DFT results

RPBE gives the (10-10) surface of hexagonal HoMn6Sn4Ge2 (holmium manganese tin germanide) (P6/mmm) a surface energy γ of 1.00 J/m².

r²SCAN predicts that rhombohedral Ba24Bi15O60(NO4) (R3m) has a V/N of 18.2 Å³/atom.

r²SCAN gives orthorhombic Au2SnO3 (gold tin oxide) (P212121) a conduction-band density of states effective mass of 0.58 m₀, a density of states effective mass of holes mdh of 2.88 m₀, a minimum CB to CB+1 separation ΔE_min around the CBM of 0.00 eV, a minimum directional electron effective mass of 0.22 m₀, an effective electron mass mn* in the direction of largest mass of 0.59 m₀ and an energy of the lowest opposite-spin conduction state above the conduction band minimum of 0.00 eV.

r²SCAN predicts that cubic OsPt15Si8 (osmium platinum silicide) (F-43m) has a shear elastic modulus of 72 GPa and a Young modulus of 196 GPa.

a fit to the RPA's screening (on r2SCAN's bands) predicts that AgZn2AlSe4 (I-4) has a range-separation parameter μ of 1.21 Å⁻¹.

r²SCAN predicts that the (3 1 0) surface of orthorhombic AuSi (gold silicide) (Cmcm) has a surface energy γ of 0.73 J/m².

r²SCAN gives the (0 1 1) surface of monoclinic TiMo3As4 (titanium molybdenum arsenide) (Pm) (remark: on the second side of (011), with the saddle 0.39 eV below the gas) a kinetic barrier to dissociative adsorption of H2O gas with the r2SCAN meta-GGA of 0.00 eV.

r²SCAN predicts that rhombohedral intermetallic Hf2VAl3 (R-3m) has a V/N of 17.3 Å³/atom.

r²SCAN gives rhombohedral Ba3Sc(BO3)3 (R-3) a formation enthalpy of -3.15 eV per atom.

band alignment in G0W0 (on r2SCAN's bands) gives the (0 1 0) surface of wolframite-type ScTaO4 an IP (G0W0) of 8.48 eV and a depth of the G0W0 conduction band minimum below the vacuum level at the most stable surface of 2.13 eV.

GGA-PBEsol gives iridium dissolved at low concentration in Ti5Al2C3 MAX phase a ΔH_sol(Ir on Al site) of -0.28 eV, an Al-site substitutional solution enthalpy of Ir at solute saturation of 1.54 eV and a volume change per Ir atom substituting for Al of -4.3 Å3.

HSE gives Ag2ZnSiS4 (Pc) a calculated minimum direct band gap of 3.11 eV. When it is measured, the optical gap is 3.28 eV (at an unstated temperature, by diffuse reflectance spectroscopy).

r²SCAN predicts that tetragonal intermetallic ThAg8Al4 (I4/mmm) has a formation enthalpy of -0.18 eV per atom.

r²SCAN gives rhombohedral intermetallic MgZr3Co8 (R3m) a formation enthalpy of -0.19 eV per atom.

HSE gives orthorhombic NaCuZrS3 (sodium copper zirconium sulfide) (Cmcm) a calculated minimum direct band gap of 1.50 eV, a calculated energy gap including spin-orbit interaction of 1.47 eV, a volumetric mass density of 3.85 g/cm^3 and a decomposition energy (negative if stable) of -11 meV per atom. When it is measured, the band gap is 1.4 eV (powder, diffuse reflectance).

r²SCAN predicts that CaPtSi3 (I4mm) has a calculated band gap Eg of 0.00 eV. Experimentally, it has a band gap of 0 eV (a metal, no gap).

r2SCAN+U gives rhombohedral ErFe3(BO3)4 (R32) a formation enthalpy of -2.50 eV per atom.

r²SCAN predicts that tetragonal intermetallic TaCuAl2 (P4/mmm) has a V/N of 14.7 Å³/atom.

DD-RSH-CAM with spin-orbit coupling predicts that ScInS3 (Cmc21) has a calculated excess of the smallest direct bandgap over the fundamental bandgap at the DD-RSH-CAM level of 0.08 eV.

r2SCAN+U ΔSCF, scaled to measurement gives monoclinic SrYF5 (strontium yttrium fluoride) (C2/c) an estimated position of the lowest-energy 4f–5d absorption of trivalent cerium of 3.87 eV.

r²SCAN gives BaCaTi2O6 (Amm2) a shear elastic modulus of 59 GPa and a Young modulus of 148 GPa.

the study of adsorption in HSE06 (starting from r2SCAN's structures) predicts that the (0 2 1) surface of monoclinic Hf6N5 (hafnium nitride) (C2/m) has a ΔE_H* (HSE06) of -1.35 eV.

r²SCAN predicts that tetragonal Nb5S2 (niobium sulfide) (I4/mmm) has a V/N of 17.5 Å³/atom.

DD-r2SCANH with spin-orbit coupling gives tetragonal SrTiO3 (I4/mcm) a calculated band gap Eg of 3.78 eV. Experiment gives it a band gap of 3.25 eV (perovskite, single crystal, 8 K, time-gated photoluminescence).

r2SCAN+rVV10 gives tetragonal intermetallic YAg2 (I4/mmm) a magnetic moment per atom of 0.00 μ_B/atom.

a hydrogen-like model (on r2SCAN's band mass) gives interstitial lithium in tetragonal Bi2O2Te (I4/mmm) (remark: a hydrogen-like estimate) a donor ionization energy of 0.00 eV and a deepest defect energy level (above the VBM or below the CBM, whichever is closer) of 0.00 eV.

r2SCAN+rVV10 predicts that the (0 0 1) surface of β-HfMo2O8 (C2/c) (remark: about 1.5 eV more on a face of like energy) has a semilocal electron affinity χ = E_vac − EC of 5.12 eV and an ionization potential (semilocal DFT) of 8.43 eV.

r2SCAN+rVV10 predicts that orthorhombic ordered TlTe0.5S1.5 (Pnma) has a shear elastic modulus of 9 GPa and a Young modulus of 25 GPa.

r²SCAN gives triclinic SrTi7Ta8C16 (strontium titanium tantalum carbide) (P-1) a shear elastic modulus of 200 GPa and a Young modulus of 482 GPa.

RPA on RPBE's orbitals, for r2SCAN+rVV10's lowest face gives orthorhombic La2ZrN (lanthanum zirconium nitride) (Immm) an E_surf (RPA) of 0.73 J/m².

r²SCAN predicts that the (1 1 0) surface of monoclinic Cd2UO5 (cadmium uranium oxide) (C2/c) has a surface energy γ of 0.81 J/m².

r²SCAN predicts that orthorhombic ZnTi6N4 (zinc titanium nitride) (Cmcm) has a formation enthalpy of -1.53 eV per atom.